{"compound": "Mg₆S₂Se₃Te", "space_group": "P3m1", "method": "PET-OMAD-S+D3(BJ) (machine-learned potential)", "ΔEf [eV atom⁻¹]": -1.2}
{"compound": "aluminum bismuth iron oxide (AlBi₂FeO₆)", "space_group": "C2/m", "method": "DFT-r2SCAN", "remark": "doubtful: it includes the strain energy of another functional's geometry", "ΔEf [eV atom⁻¹]": -1.7}
{"compound": "zinc gallium scandium oxide (Zn₂GaSc₃O₈)", "space_group": "Cm", "method": "DFT-PBEsol", "remark": "doubtful: it includes the strain energy of another functional's geometry", "ΔEf [eV atom⁻¹]": -2.7}
{"compound": "CdPTe3", "space_group": "C2/m", "method": "revPBE+D3", "remark": "doubtful: it includes the strain energy of another functional's geometry", "ΔEf [eV atom⁻¹]": -0.1}
{"compound": "KTaO₃ (potassium metatantalate)", "space_group": "Pm-3m", "method": "rSCAN", "ΔEf [eV atom⁻¹]": -3.0, "observed": "formation enthalpy -1408 kJ/mol (perovskite, powder, calorimetry)"}
{"compound": "CdHgBr4", "system": "sheet", "method": "PET-OMat-S (machine-learned potential)", "ΔEf [eV atom⁻¹]": -0.8}
{"compound": "ordered InP₀.₆As₀.₄", "space_group": "I-4m2", "method": "PET-OMat-S (machine-learned potential)", "ΔEf [eV atom⁻¹]": -0.2}
{"compound": "AuMg3", "space_group": "P-6m2", "method": "DFT-PBEsol", "ΔEf [eV atom⁻¹]": -0.2}
{"compound": "ordered Ge₀.₈Sn₀.₂", "space_group": "C2/m", "method": "PET-OMat-S (machine-learned potential)", "ΔEf [eV atom⁻¹]": 0.0}
{"compound": "scandium gallium aluminum oxide (Sc₂GaAlO₆)", "space_group": "R3", "method": "RPBE", "ΔEf [eV atom⁻¹]": -2.9}
{"compound": "Cu2MnTiS4", "space_group": "I-42m", "method": "DFT-PBE", "remark": "not the ground state", "ΔEf [eV atom⁻¹]": -0.7}
{"compound": "intermetallic NiCdIn₈", "space_group": "C222", "method": "DFT-r2SCAN", "remark": "doubtful: it includes the strain energy of another functional's geometry", "ΔEf [eV atom⁻¹]": 0.0}
{"compound": "vanadium tungsten sulfide (VWS₄)", "space_group": "P-6m2", "method": "PBE+D3(BJ)", "ΔEf [eV atom⁻¹]": -1.0}
{"compound": "Nb₂TaSbO₁₀", "space_group": "Pm", "method": "vdW-DF-C09", "ΔEf [eV atom⁻¹]": -2.4}
{"compound": "ordered InP₀.₂₅As₀.₇₅", "space_group": "Cmmm", "method": "DFT-PBE", "ΔEf [eV atom⁻¹]": 0.0}
{"compound": "lanthanum yttrium nickel oxide (LaYNi₂O₆)", "space_group": "P4/mmm", "method": "DFT-PBEsol", "remark": "doubtful: it includes the strain energy of another functional's geometry", "ΔEf [eV atom⁻¹]": -2.2}
{"compound": "ordered WS₁.₅Se₀.₅", "space_group": "Pmn2₁", "method": "SCAN", "remark": "doubtful: it includes the strain energy of another functional's geometry", "ΔEf [eV atom⁻¹]": -0.8}
{"compound": "AlGaPSb", "space_group": "R3m", "method": "PBE+D3", "ΔEf [eV atom⁻¹]": -0.3}
{"compound": "WC-type tungsten mononitride", "method": "DFT-r2SCAN", "remark": "doubtful: it includes the strain energy of another functional's geometry", "ΔEf [eV atom⁻¹]": -0.2, "observed": "formation enthalpy -24.5 kJ/mol (δ, WC-type, 298 K)"}
{"compound": "TaNbO5", "space_group": "Cmcm", "method": "vdW-DF-cx", "remark": "doubtful: it includes the strain energy of another functional's geometry", "ΔEf [eV atom⁻¹]": -2.7}
{"compound": "rubidium silver copper bromide (RbAgCuBr₄)", "space_group": "P4₂/mmc", "method": "DFT-PBEsol", "ΔEf [eV atom⁻¹]": -0.7}
{"compound": "Pb3HfZrRuO9", "space_group": "P3m1", "method": "DFT-PBEsol", "ΔEf [eV atom⁻¹]": -2.1}
{"compound": "Ga₇P₄Sb₃", "space_group": "Cm", "system": "Cm order with 48% unlike pairs", "method": "PET-OMAD-S+D3(BJ) (machine-learned potential)", "ΔEf [eV atom⁻¹]": -0.2}
{"compound": "intermetallic MoPtNi", "space_group": "Imm2", "method": "MACE-MPA-0 (machine-learned potential)", "ΔEf [eV atom⁻¹]": -0.3}
{"compound": "InAl5As6", "space_group": "Pmm2", "method": "SevenNet-0 (machine-learned potential)", "ΔEf [eV atom⁻¹]": -0.5}
{"compound": "titanium tantalum nitride (TiTaN₂)", "space_group": "P-6m2", "method": "SCAN", "remark": "doubtful: it includes the strain energy of another functional's geometry", "ΔEf [eV atom⁻¹]": -1.6}
{"compound": "scandium gallium oxide (ScGaO₃)", "space_group": "Cm", "method": "DFT-PBE", "ΔEf [eV atom⁻¹]": -2.6}
{"compound": "ordered MgS₀.₅Se₀.₅", "space_group": "P3m1", "method": "DFT-PBE", "ΔEf [eV atom⁻¹]": -1.3}
{"compound": "Ba2TiRuO6", "space_group": "Amm2", "method": "DFT-r2SCAN", "remark": "doubtful: it includes the strain energy of another functional's geometry", "ΔEf [eV atom⁻¹]": -2.8}
{"compound": "intermetallic Ni₂AgCu₃", "space_group": "Pm", "method": "DFT-PBEsol", "ΔEf [eV atom⁻¹]": 0.1}
{"compound": "AgCuIn2Se4", "space_group": "Ama2", "method": "DFT-r2SCAN", "remark": "doubtful: it includes the strain energy of another functional's geometry", "ΔEf [eV atom⁻¹]": -0.5}
{"compound": "GaBSb₂", "space_group": "R3m", "method": "DFT (LDA)", "ΔEf [eV atom⁻¹]": 0.3}